{"compound": "chalcopyrite-type ZnSiP2", "system": "Hf on the Zn site (HfZn), site fraction 1/8", "method": "BEEF-vdW", "calculated largest energy gap near the Fermi level [eV]": 0.980, "calculated energy of the lowest unoccupied state relative to the highest occupied state [eV]": 0.000, "experiment": "ZnSiP2 (chalcopyrite, I-42d): band gap 2.1 eV (earlier experiments on single crystals)"}
{"compound": "TiS3", "space_group": "P21/m", "method": "HISS", "calculated largest energy gap near the Fermi level [eV]": 1.515, "calculated energy of the lowest unoccupied state relative to the highest occupied state [eV]": 1.515, "experiment": "band gap 1.3 eV"}
{"compound": "Ag3LiCl4", "space_group": "I-42m", "system": "S on the Cl site (SCl), with 6.25% sulfur", "method": "TASK", "remark": "doubtful", "calculated largest energy gap near the Fermi level [eV]": 2.634}
{"compound": "BiCsSe2", "space_group": "R-3m", "system": "Sn on the Bi site (SnBi), site fraction 1/7", "method": "HSE06", "calculated largest energy gap near the Fermi level [eV]": 0.831, "calculated energy of the lowest unoccupied state relative to the highest occupied state [eV]": 0.616, "net μ_spin per cell [μB]": 1, "highest spin moment of any atom [μB]": 0.218}
{"compound": "Y2Se2Te", "space_group": "Immm", "system": "P on the Te site (PTe), site fraction 1/7", "method": "revM11", "remark": "doubtful", "calculated largest energy gap near the Fermi level [eV]": 6.139}
{"compound": "AlN", "space_group": "Fm-3m", "system": "Au substituting for Al, 1 in 16", "method": "HISS", "calculated largest energy gap near the Fermi level [eV]": 2.697, "calculated energy of the lowest unoccupied state relative to the highest occupied state [eV]": 2.296, "net μ_spin per cell [μB]": 2, "highest spin moment of any atom [μB]": 0.884, "experiment": "undoped AlN (2H, P63mc): band gap 6.2 eV (direct)"}
{"compound": "SnIn2MgO6", "space_group": "R3", "system": "neutral interstitial Xe atom (Xe(i)), 40-site supercell", "method": "r2SCAN", "calculated largest energy gap near the Fermi level [eV]": 2.065, "calculated energy of the lowest unoccupied state relative to the highest occupied state [eV]": 2.065}
{"compound": "MoWS2Se2", "space_group": "Pmm2", "system": "F on the S site (FS) (next to 1 Mo and 2 W), site fraction 1/8", "method": "MS-PBEl", "calculated largest energy gap near the Fermi level [eV]": 0.684, "calculated energy of the lowest unoccupied state relative to the highest occupied state [eV]": 0.684, "experiment": "MoWS2Se2 (alloy, P63/mmc): optical gap 1.74 eV (nanostructure, UV-Vis absorbance)"}
{"compound": "AlIn2As3", "space_group": "P21", "system": "neutral As self-interstitial (As(i)), 48-site supercell", "method": "r2SCAN", "calculated largest energy gap near the Fermi level [eV]": 0.826, "calculated energy of the lowest unoccupied state relative to the highest occupied state [eV]": 0.000}
{"compound": "rhombohedral MoS2", "system": "As on the S site (AsS) (site 1 of 2), with 12.5% arsenic", "method": "r2SCAN+rVV10", "calculated largest energy gap near the Fermi level [eV]": 0.535, "calculated energy of the lowest unoccupied state relative to the highest occupied state [eV]": 0.000}
{"compound": "Ruddlesden-Popper TiSr2O4", "space_group": "I4/mmm", "system": "Ce on the Ti site (CeTi), site fraction 1/5", "method": "HISS", "calculated largest energy gap near the Fermi level [eV]": 4.551, "calculated energy of the lowest unoccupied state relative to the highest occupied state [eV]": 4.551, "experiment": "undoped TiSr2O4 (I4/mmm): band gap 3.5 eV (powder, UV-Vis against BaSO4)"}
{"compound": "Zn3MgTe4", "space_group": "Amm2", "system": "Cd on the Zn site (CdZn) (site 1 of 2), with 8.33% cadmium", "method": "HSE06", "calculated largest energy gap near the Fermi level [eV]": 2.128, "calculated energy of the lowest unoccupied state relative to the highest occupied state [eV]": 2.128, "experiment": "undoped Zn3MgTe4 (alloy, F-43m): band gap 2.4 eV (UV-vis-NIR transmittance)"}
{"compound": "NbInO4", "space_group": "P2/c", "system": "Lu on the Nb site (LuNb), with 12.5% lutetium", "method": "DD-r2SCANH", "remark": "doubtful", "calculated largest energy gap near the Fermi level [eV]": 2.770}
{"compound": "In3Al4N7", "space_group": "Imm2", "system": "P substituting for N (next to 3 Al and 1 In), 1 in 14", "method": "SOGGA11-X", "calculated largest energy gap near the Fermi level [eV]": 3.533, "calculated energy of the lowest unoccupied state relative to the highest occupied state [eV]": 3.533}
{"compound": "B6As5Sb", "space_group": "Pm", "system": "neutral As vacancy (VAs) (site 4 of 5), 48-site supercell", "method": "HSE06", "calculated largest energy gap near the Fermi level [eV]": 0.562, "calculated energy of the lowest unoccupied state relative to the highest occupied state [eV]": 0.000, "net μ_spin per cell [μB]": 1, "highest spin moment of any atom [μB]": 0.215}
{"compound": "Al2Ga2P3Sb", "space_group": "C2", "method": "vdW-DF2", "calculated largest energy gap near the Fermi level [eV]": 0.891, "calculated energy of the lowest unoccupied state relative to the highest occupied state [eV]": 0.891}
{"compound": "Ag2BeGeS4", "space_group": "I-4", "system": "Se on the S site (SeS), with 5% selenium", "method": "HSE06", "calculated largest energy gap near the Fermi level [eV]": 2.616, "calculated energy of the lowest unoccupied state relative to the highest occupied state [eV]": 2.616}
{"compound": "Al3InAs2Sb2", "space_group": "Cmm2", "method": "optB88-vdW", "calculated largest energy gap near the Fermi level [eV]": 0.514, "calculated energy of the lowest unoccupied state relative to the highest occupied state [eV]": 0.514}
{"compound": "Ga6NPAs4", "space_group": "Cm", "system": "neutral As vacancy (VAs) (site 2 of 4), 36-site supercell", "method": "r2SCAN+rVV10", "calculated largest energy gap near the Fermi level [eV]": 0.295, "calculated energy of the lowest unoccupied state relative to the highest occupied state [eV]": 0.000}
{"compound": "AuPO4", "space_group": "C2/c", "method": "HSE06", "remark": "doubtful", "calculated largest energy gap near the Fermi level [eV]": 3.611}
{"compound": "tetragonal H4NI", "method": "DD-r2SCANH", "calculated largest energy gap near the Fermi level [eV]": 6.042, "calculated energy of the lowest unoccupied state relative to the highest occupied state [eV]": 6.042}
{"compound": "SrNi2F6", "space_group": "P-31m", "method": "r2SCAN", "calculated largest energy gap near the Fermi level [eV]": 3.401, "calculated energy of the lowest unoccupied state relative to the highest occupied state [eV]": 3.401}
{"compound": "4H-SiC", "space_group": "P63mc", "system": "Na on the Si site (NaSi) (site 2 of 2), site fraction 1/16", "method": "HSE06", "remark": "doubtful", "calculated largest energy gap near the Fermi level [eV]": 0.965, "net μ_spin per cell [μB]": 0.500, "highest spin moment of any atom [μB]": 0.127, "experiment": "undoped SiC (4H, P63mc): band gap 3.2 eV (300 K)"}
{"compound": "GaInPSb", "space_group": "I212121", "system": "neutral Sb antisite on the P site (SbP), 32-site supercell", "method": "PBE0", "calculated largest energy gap near the Fermi level [eV]": 1.489, "calculated energy of the lowest unoccupied state relative to the highest occupied state [eV]": 1.489}
{"compound": "alpha-B", "space_group": "R-3m", "system": "substitutional Mn atom (MnB) (6-fold site), site fraction 1/48", "method": "HSE06", "calculated largest energy gap near the Fermi level [eV]": 1.419, "calculated energy of the lowest unoccupied state relative to the highest occupied state [eV]": 1.419, "experiment": "undoped B (phase not stated): band gap 1.55 eV (298 K)"}
{"compound": "BiAg2O3", "space_group": "Pnn2", "method": "GW (G0W0 from PBE)", "remark": "doubtful", "calculated largest energy gap near the Fermi level [eV]": 1.118, "experiment": "band gap 1.25 eV (orthorhombic Pnn2, ceramic, spectroscopic ellipsometry)"}
{"compound": "SnSi11", "space_group": "P31m", "method": "PBEsol", "calculated largest energy gap near the Fermi level [eV]": 0.252, "calculated energy of the lowest unoccupied state relative to the highest occupied state [eV]": 0.252}
{"compound": "CaBa3Te4", "space_group": "P2/c", "system": "Se on the Te site (SeTe) (next to 4 Ba and 2 Ca), with 12.5% selenium", "method": "HSE06", "calculated largest energy gap near the Fermi level [eV]": 2.327, "calculated energy of the lowest unoccupied state relative to the highest occupied state [eV]": 2.327}
{"compound": "AlSc2YO6", "space_group": "R3", "system": "neutral Al vacancy (VAl), 40-site supercell", "method": "r2SCAN", "calculated largest energy gap near the Fermi level [eV]": 4.092, "calculated energy of the lowest unoccupied state relative to the highest occupied state [eV]": 0.406}
{"compound": "orthorhombic GeSe", "system": "Mn on the Ge site (MnGe), site fraction 1/16", "method": "HSE06", "calculated largest energy gap near the Fermi level [eV]": 1.365, "calculated energy of the lowest unoccupied state relative to the highest occupied state [eV]": 1.365, "net μ_spin per cell [μB]": 5, "highest spin moment of any atom [μB]": 4.514, "experiment": "undoped GeSe (orthorhombic, Pnma): band gap 1.1 eV (indirect)"}
{"compound": "HfSrO3", "space_group": "Cmcm", "system": "Ba on the Sr site (BaSr) (8-fold site), site fraction 1/8", "method": "rev-vdW-DF2", "calculated largest energy gap near the Fermi level [eV]": 3.970, "calculated energy of the lowest unoccupied state relative to the highest occupied state [eV]": 3.970, "experiment": "undoped HfSrO3 (cubic perovskite, Pm-3m): band gap 6.1 eV"}
{"compound": "CaSrSiO4", "space_group": "P21/m", "system": "neutral Si vacancy (VSi), 28-site supercell", "method": "HSE06", "calculated largest energy gap near the Fermi level [eV]": 4.744, "calculated energy of the lowest unoccupied state relative to the highest occupied state [eV]": 4.744}